## 1T-platinum disulfide
RS-DDH results
calculated largest energy gap near the Fermi level: 1.065 eV
calculated energy of the lowest unoccupied state relative to the highest occupied state: 1.065 eV
experimental value: band gap 0.7 eV (powder, quoted from Hulliger)